compound  space group  case  functional  remark  result  lab value
GaAlNAs  Pmm2  uniaxially strained by +1.5% along [100]  PW91  doubtful  DOS within ~0.2 eV of E_F 0.103 states/eV per atom  -
rhombohedral graphite (carbon)  -  +2% isotropic strain within the (0001) plane  r2SCAN+rVV10  -  length of lattice vector a 2.506 Å; c-axis length 10.07 Å; density 2.184 g/cm3; average nearest-neighbour interatomic distance 1.447 Å; shortest C–neighbor distance in the first coordination shell 1.447 Å; longest C bond length in the first coordination shell 1.447 Å  unstrained C (graphite 3R, R-3m): a = 2.46, c = 10.03 Å; unstrained C (hexagonal diamond (lonsdaleite, 2H), P63/mmc): density 3.52 g/cm³ (theoretical density from lattice constants)
Pb2HfNbO6  P4/mmm  uniaxially strained by -3% along [100]  LDA  -  c-axis length 8.159 Å; density 9.965 g/cm3; average nearest-neighbour interatomic distance 2.156 Å; shortest Hf–neighbor distance in the first coordination shell 1.961 Å; longest Hf bond length in the first coordination shell 2.069 Å; mean transverse normal strain 0.718 %  -
Ba2SrTi3O9  Cm  -0.5% biaxial strain in the (001) plane  rigid-ion Morse (force field)  doubtful  V/N 12.5 Å3/atom  -
Lu3Fe11C4  P6/mmm  -  PBE  -  calculated gap between occupied and unoccupied bands at the sampled k-points (may overestimate the band gap, reported as 0 below 0.1 eV) 0.00 eV  -
LuNbO4  I41/amd  -  PBEsol  -  elastic constant C13 92.17 GPa; elastic constant C33 280.2 GPa; elastic constant C44 13.96 GPa; Voigt-Reuss-Hill Poisson ratio ν_VRH 0.392; longitudinal acoustic velocity (polycrystalline average) 5.371 km/s; polycrystalline transverse sound velocity 2.261 km/s  -
CdCl2-type nickel(II) chloride  -  -  rev-vdW-DF2  -  lowest ω_opt(Γ) (< 0 if imaginary) 167.8 1/cm  -
thallium tetrafluoroaluminate  P4/mmm  -  PBEsol  -  length of lattice vector a 3.646 Å; c-axis length 6.320 Å; density 6.075 g/cm3; average nearest-neighbour interatomic distance 1.987 Å; shortest Al–neighbor distance in the first coordination shell 1.785 Å; longest Al bond length in the first coordination shell 1.823 Å  a = 3.649, c = 6.414 Å (diffraction), density 6.09 g/cm³ (tetragonal)
MoO3  -  sheet  revTPSS  -  EA 6.50 eV  -
Pb2ZnCl6  I4/mmm  -  PBE  -  electron effective mass m* 0.43 m₀  -
MnFe3Ni12  P4/mmm  -0.8% isotropic strain within the (001) plane  SevenNet-0 (machine-learned potential)  -  V/N 11.0 Å3/atom  -
Y2ScInN4  P4mm  -  r2SCAN  -  V/N 13.5 Å3/atom  -
Hf2ZrNb2N5  R3m  -  PBE  -  DOS within ~0.2 eV of E_F 0.335 states/eV per atom  -
CoPd  P-6m2  -  MACE-MPA-0 (machine-learned potential)  without LO-TO splitting  maximum zone-center phonon frequency (no LO-TO splitting) 226 1/cm  -
RuNi  P4/mmm  -  WC+SOC  -  DOS within ~0.2 eV of E_F 1.388 states/eV per atom; mean Fermi speed 3.592 10⁵ m/s  -
CdHgTe2  P-4m2  -  HSE06  -  calculated direct band gap 0.577 eV  -
PtSn3P2  P1  -2.4% isotropic strain within the (001) plane  PBEsol  -  length of lattice vector a 5.265 Å; unit-cell parameter b 5.898 Å; c-axis length 9.077 Å; density 7.699 g/cm3; average nearest-neighbour interatomic distance 2.472 Å; shortest Sn–neighbor distance in the first coordination shell 2.507 Å  -
ordered PbGe0.5Sn0.5  P3m1  -  PBE  -  DOS within ~0.2 eV of E_F 0.599 states/eV per atom; mean Fermi speed 5.929 10⁵ m/s  -
L10 NiFe  -  Cmmm starting structure  WC  -  total magnetic moment per atom 1.58 μB/atom  Fe0.5Ni0.5 (alloy, Fm-3m): saturation moment per atom 1.69 μB (experimental value quoted from Swartzendruber et al.)
iron monoboride  Pnma  -  r2SCAN  -  DOS within ~0.2 eV of E_F 0.602 states/eV per atom; spin polarization near the Fermi level -32.49 %; max. atomic spin moment m_s 1.900 μ_B  ordered moment 1.1 μB (for Fe, 4 K, magnetisation)
Sc2Nb2CN3  R-3m  -  WC  -  DOS within ~0.2 eV of E_F 0.324 states/eV per atom  -
RuCoNiGe6  Imm2  -  PW91  doubtful: it includes the strain energy of another functional's geometry  ΔE_f -0.11 eV/atom  -
Mo  Im-3m  -  PBEsol  -  V/N 15.4 Å3/atom  volume 15.59 Å³/atom (diffraction)
CaLa2Ti  P-3m1  lattice parameters set to CaLa2Zr values  PBE  -  average nearest-neighbour interatomic distance 3.354 Å; mean distance between the titanium site and the 12 closest atoms 3.430 Å  -